DFT results

rhombohedral Cr$_2$Te$_3$ (dichromium tritelluride) [R$\bar{3}$] (+2.4% uniaxial deformation along [0001]) was studied in DFT-PBEsol, where its net moment equals 0.02 μB per atom. When unstrained CrTe1.5 (alloy, P-31c) is measured, the saturation moment per atom is 0.72 μB (5 K, magnetisation isotherm).